Calculated properties

Q: What does a Pourbaix diagram (r2SCAN, with tabulated energies of ions and oxides) give for D03-ordered CoFe3 (pH: 0)?
A: The Pourbaix decomposition energy at pH 0 and 0.3 V is 1.69 eV per atom, the fraction of non-O, non-H atoms dissolved or released as gas at pH 0 and 0.3 V is 100 % and the volume ratio of oxygen-containing solid products to the parent phase at pH 0 and 0.3 V is 0.0.